DFT results

SevenNet-l3i5 (machine-learned potential) predicts that the B2 RuZr(110) surface (slab thickness = 13.7 Å) has a surface energy of 1.8 J/m².

Experiment gives bulk GeO2 (rutile, P42/mnm) a band gap of 4.68 eV. r2SCAN predicts that the tetragonal GeO₂(110) surface (slab thickness = 12.5 Å) has a calculated smallest direct gap of 1.923 eV.

PBEsol predicts that Zn2SeTe (P-4m2) has a lattice constant a of 4.142 Å and a lattice constant c of 5.830 Å.

SCAN predicts that a substitutional Nb impurity at the Zr site (Nb_Zr) (site 2 of 2) in ZrTiSi₂ (zirconium titanium silicide) (Pmc2₁) (doped with 25% niobium) has a density of states within about 0.4 eV of the Fermi level of 0.365 states/eV per atom.

revPBE gives HfZr₂N₄ (hafnium zirconium nitride) (Imma) a mean electron effective mass of 0.27 electron masses.

LDA gives a substitutional Cu impurity at the Zn site (Cu_Zn) in rock-salt ZnO (Fm3̄m) (sublattice concentration 1/16) (remark: doubtful) a net spin moment of the cell of 0.000 μB and a largest spin moment on one atom of 0.000 μB.

PBE gives a neutral O vacancy defect (v_O) (site 3 of 4) in ScInSi₂O₇ (C2) (vs. pure elements, 33 atoms/cell) (remark: doubtful: it includes the strain energy of another functional's geometry) a formation energy of 4.8 eV.

PBE gives a two-dimensional (2D) nanosheet of Al₂InGaSe₄ (aluminum indium gallium selenide) a mean electron effective mass of 0.47 electron masses.

AM05 predicts that a substitutional Ga impurity at the Ge site (Ga_Ge) (site 2 of 2) in GeSi₇ (Pm) (sublattice concentration 1/4) (remark: doubtful: it includes the strain energy of another functional's geometry) has a substitution energy of 0.6 eV.

LDA gives Li3Ga2AlO6 (C2/m) a volume of 8 Å³ per atom.

HSE06@PBE gives a (100) slab of RbAuI₃ (rubidium gold iodide) (C2/m) (slab thickness = 11.7 Å) an ionization potential of 5.6 eV.

HSE06@PBE predicts that Ge3Si3N8 (R3) has a calculated widest gap near the Fermi level of 4.642 eV and a calculated gap between filled and empty levels of 4.642 eV.

As measured, PdGe (Pnma) has a volume of 15.75 Å³/atom (diffraction). SevenNet-0 (machine-learned potential) predicts that orthorhombic PdGe has a volume of 17 Å³ per atom.

As measured, bulk AlSb (zincblende, F-43m) has a smallest direct gap of 2.4 eV. PBEsol+D3(BJ) predicts that the cubic AlSb(110) surface (slab thickness = 4.4 Å) has a calculated smallest direct gap of 1.541 eV.

PBEsol gives the beta-BaZn₂As₂(101) surface (slab thickness = 7.8 Å) an electron affinity of 3.9 eV.

PBEsol gives the (010) surface of CoCuGeSi (Pmc21) (5.7 Å film) a mean distance to the nearest neighbour of 2.311 Å, a distance between the film's outermost nuclei of 4.430 Å and a shortest distance between two atoms of 2.282 Å.